Calculated properties

| crystal | space group | method | result | expt. |
|---|---|---|---|---|
| orthorhombic ordered Hf₀.₅Zr₀.₅GeN₂ | Pmm2 | DFT-PBEsol | calculated density 7.909 g/cm³; mean nearest-neighbour distance 2.227 Å; cell length a 3.029 Å; b 5.800 Å; unit cell dimension c 5.629 Å; average distance from the Ge site to its 6 nearest neighbors 2.453 Å | - |
| K2O | Fm-3m | DFT (LDA) | calculated density 2.626 g/cm³; mean nearest-neighbour distance 2.684 Å; cell length a 6.200 Å; average distance from the O site to its 8 nearest neighbors 2.684 Å | density = 2.32 g/cm³ (cubic, 298 K), a = 6.45 Å (cF12) |
| elpasolite Rb₂NaYF₆ | - | DFT-PBE | calculated density 3.621 g/cm³; mean nearest-neighbour distance 2.392 Å; cell length a 8.995 Å; average distance from the Rb site to its 12 nearest neighbors 3.181 Å | a = 8.895 Å (diffraction) |
| PbSi4Ge5 | R3m | DFT-PBEsol | calculated density 4.935 g/cm³; mean nearest-neighbour distance 2.424 Å; cell length a 3.997 Å; unit cell dimension c 49.82 Å; average distance from the Pb site to its 4 nearest neighbors 2.649 Å | - |